- tetragonal PtBaSi3 in I4mm: anisotropic Eliashberg theory in PBEsol superconducting temperature by anisotropic Eliashberg theory 1.1 K; vs experiment: superconducting temperature 2.25 K (on a polycrystal)
- tetragonal Cd2Pd2Sr in I4/mmm: anisotropic Eliashberg theory in PBEsol superconducting temperature by anisotropic Eliashberg theory 0.0 K